Calculations on Pt3K2Te4 (Fmmm, #69) with r²SCAN+rVV10 yield an average volume per atom of 29.3 Å³ per atom.
Calculations on CaSe2C2N2 (C2/c, #15) with HSE06 yield an average volume per atom of 19.4 Å³ per atom.
Calculations on Al16Ni7ZnO32 (Cm, #8) with r²SCAN+U yield an average volume per atom of 9.4 Å³ per atom.
Experimentally, SmNiO3 (Pnma) has a volume of 10.96 Å³/atom (diffraction). With r²SCAN, we obtain for SmNiO3 (Pnma) an average volume per atom of 10.8 Å³ per atom.
Calculations on skutterudite Ir2Sn3Se3 with r²SCAN+rVV10 yield an average volume per atom of 22.7 Å³ per atom.
With r²SCAN, we obtain for Be15AuGe16P32 (P-4, #81) an average volume per atom of 17.7 Å³ per atom.
With r²SCAN+rVV10, we obtain for CuHg2GaS4 (I-4) an average volume per atom of 21.7 Å³ per atom.
Calculations on CrGe7As8Te20 (P1) with r²SCAN+rVV10 yield an average volume per atom of 27.5 Å³ per atom.